Simulation summary

[r²SCAN] Mg2SnSiP4 [I-4] (remark: doubtful): electron effective mass = 0.48 m₀
[GGA-PBEsol] tetragonal SrTiO3 [I4/mcm, tetragonal]: electron effective mass = 0.58 m₀; vs expt.: electron mass = 1.5 m_e (single crystal, quantum oscillations)
[TASK] CaMgZn2Se4 [Amm2, orthorhombic]: electron effective mass = 0.26 m₀
[rVV10] Sb2OS2 [Cmc21, orthorhombic]: electron effective mass = 0.26 m₀
[DFT-LDA] Ga2TeSe [Pnma, orthorhombic], 2D sheet, 2-layer-thick film (remark: doubtful: the result may have an error that comes from the set-up or the analysis): electron effective mass = 0.19 m₀
[GGA-PBEsol] Sb4Se5S, sheet: electron effective mass = 0.14 m₀
[GGA-PBEsol] KRbCd2F6 [Fm-3m, cubic]: electron effective mass = 0.43 m₀
[GLLB-SC] Pb2CN2BrCl [Cm]: electron effective mass = 0.72 m₀
[rev-vdW-DF2] WMoS4 [Pc], sheet, 1 layer: electron effective mass = 0.43 m₀
[HSE] Li2B2SeS3 [C2, monoclinic]: electron effective mass = 0.40 m₀
[r²SCAN] CoTeMoO6 [P21212, orthorhombic] (remark: not the ground state; doubtful): electron effective mass = 1.87 m₀
[r²SCAN] Cs2InCrI5Cl [I4mm, tetragonal] (remark: not the ground state): electron effective mass = 0.33 m₀
[GGA-PBEsol] Sr4SnPbS6 [C2] (remark: doubtful): electron effective mass = 0.46 m₀
[r²SCAN] Sc5AgSe8 [F-43m, cubic]: electron effective mass = 0.65 m₀
[r2SCAN+rVV10] Li2HgSiSe4 [I-42m, tetragonal]: electron effective mass = 0.19 m₀
[r2SCAN+SOC] Ca2MgSbBi [Cmc21, orthorhombic]: electron effective mass = 0.31 m₀